DFT results

Calculations on SnBrI [Pnma] (+0.5% biaxial strain in the (001) plane) with rVV10 yield an electron band mass of 0.41 mₑ. With r2SCAN meta-GGA, we obtain for Hf2B3C [Imm2] (-1% uniaxial strain along [010]) a first-shell B bond distance (max.) of 1.803 Å and an average transverse strain of 0.249 %. With optPBE-vdW, we obtain for TaW2C2 [R-3m] a formation energy of -0.26 eV/atom. With r2SCAN meta-GGA, we obtain for Ba$_{2}$AsVN$_{4}$ [P4mm] (cell parameters taken from Ba$_{2}$SbVN$_{4}$) a mean nearest-neighbour (NN) spacing of 2.139 Å and an average nearest-neighbor distance at the 5-coordinate As site of 2.122 Å. With HSE06 hybrid DFT, we obtain for Mn$_{3}$S$_{2}$Te [P6$_{3}$mc] a D$_{calc}$ of 3.807 g/cm³, a mean nearest-neighbour (NN) spacing of 2.504 Å, a cell length a of 4.195 Å, a c lattice constant of 20.41 Å and an average nearest-neighbor distance at the 4-coordinate Mn site of 2.571 Å. With DFT (PBEsol), we obtain for BaCaCdP$_{2}$ [Cmc2$_{1}$] a hole conductivity effective mass (directional harmonic mean) of 0.394 mₑ. Calculations on BaCaZnS$_{3}$ [Cmcm] with DFT (PBEsol) yield a formation energy of -1.72 eV/atom. Calculations on Mn$_{2}$Hf$_{3}$Si$_{4}$ [C2/m] with r2SCAN meta-GGA yield an electronic DOS in a window of about ±0.2 eV centered on the Fermi energy of 0.478 states/eV per atom. Calculations on Al$_{4}$GaAs$_{5}$ [I-4] with PBEsol+D3 yield a formation energy of -0.42 eV/atom. Calculations on LuYIn$_{6}$ [P4/mmm] with PET-OMAD-S (machine-learned potential) yield a formation energy of -0.43 eV/atom. With DFT (PBEsol), we obtain for WTi$_{3}$O$_{8}$ [Immm] ((001) biaxial strain, ε = -2.4%) a spin polarization around the Fermi energy of 1.89 % and a largest on-site spin moment of 0.043 μB. Calculations on CuMnS$_{2}$ [P6$_{3}$/mmc] (cell parameters taken from CuCoS$_{2}$) with PBEsol+SOC yield an electronic DOS in a window of about ±0.2 eV centered on the Fermi energy of 0.334 states/eV per atom, a largest on-site spin moment of 1.960 μB and a maximum magnitude of the site-projected orbital moment of 0.009 μB. With DFT (PBEsol), we obtain for CaAg$_{2}$Ge$_{2}$ [I4/mmm] ((001) biaxial strain, ε = +3%) a cell volume per atom of 20.4 Å^3/atom. As measured, unstrained CaAg2Ge2 (I4/mmm) has a volume of 20.49 Å³/atom (diffraction). With HSE06 hybrid DFT, we obtain for CuPN2 [I-42d] (+1.2% biaxial strain in the (001) plane) a strong-absorption onset (α = 10 μm⁻¹) of 4.822 eV, an optical reflectivity at a wavelength of 589 nm of 14.63 %, a refractive index at 589 nm of 2.239, an extinction coefficient k at 589 nm of 0.000, a refractive index at 193 nm of 2.581 and an extinction coefficient k at 193 nm of 0.794. With r2SCAN meta-GGA, we obtain for H$_{4}$MnAs$_{3}$NS$_{6}$ [R3] an electron band mass of 0.98 mₑ. Calculations on CS$_{2}$ [Pbcn] (pressure: 2 GPa) with HISS yield a calculated electronic band gap of 3.65 eV. Calculations on In3Ga2Sb4As [I-4m2] with HSE06 hybrid DFT yield a calculated minimum direct energy gap of 0.204 eV. With r²SCAN+rVV10, we obtain for Ag7Cd [Fm-3m] a cell volume per atom of 17.2 Å^3/atom. With r2SCAN meta-GGA, we obtain for Fe$_{2}$Co$_{2}$Pd$_{4}$As$_{3}$P [Fmm2] (strained +1.2% in shear between [010] and [001]) a calculated electronic band gap of 0.00 eV. Calculations on Os3O6Br5Cl [Fmm2] (+2% uniaxial strain along [100]) with TM yield an electronic DOS in a window of about ±0.4 eV centered on the Fermi energy of 0.678 states/eV per atom. Calculations on CoPtAl$_{2}$ [P2$_{1}$] (uniaxial strain ∥ [100]: +1.5%) with DFT-LDA yield a magnetization M of 0.00 μ_B/atom. With HSE06 hybrid DFT, we obtain for Pb$_{4}$Sn$_{3}$S$_{6}$Se [Cm] (+2% [010] uniaxial strain, lateral dimensions fixed) a mean nearest-neighbour (NN) spacing of 2.798 Å. Calculations on Ti$_{15}$In$_{6}$Bi$_{2}$As [Fmmm] with PET-MAD-S 1.6 (machine-learned potential) yield a formation energy of -0.25 eV/atom. With DFT (PBEsol), we obtain for ScAg$_{2}$BiS$_{4}$ [P2/m] a formation energy of -0.71 eV/atom. Calculations on SrPdNiZn5 [Imm2] with DFT (PBEsol) yield an electronic DOS in a window of about ±0.2 eV centered on the Fermi energy of 0.454 states/eV per atom. Calculations on ScNiNO [Pmmm] with r2SCAN meta-GGA yield a cell volume per atom of 10.3 Å^3/atom. With r2SCAN meta-GGA, we obtain for In$_{2}$MnSn$_{2}$S$_{6}$ [C2/m] an electronic DOS in a window of about ±0.4 eV centered on the Fermi energy of 0.156 states/eV per atom, a spin polarization around the Fermi energy of -5.53 % and a largest on-site spin moment of 4.330 μB. Calculations on ZnAl$_{2}$Se$_{4}$ [R-3m] ((0001) biaxial strain, ε = +3%) with r²SCAN-L yield a hole conductivity effective mass (directional harmonic mean) of 0.835 mₑ. Calculations on La$_{3}$TiO$_{4}$Cl$_{5}$ [Pnma] ((100) biaxial strain, ε = -1%) with HSE06 hybrid DFT yield an electron band mass of 2.02 mₑ. With PET-OMAD-S (machine-learned potential), we obtain for Hf$_{6}$GeSi [Pm-3] a formation energy of -0.31 eV/atom. Calculations on Ca$_{3}$Hf$_{2}$S$_{7}$ [I4/mmm] with r2SCAN meta-GGA yield a formation energy of -1.89 eV/atom. Calculations on BaAg$_{2}$IrF$_{8}$ [P2/m] with SevenNet-0 (machine-learned potential) (remark: without LO-TO splitting) yield a top zone-centre optical mode of 528 cm-1.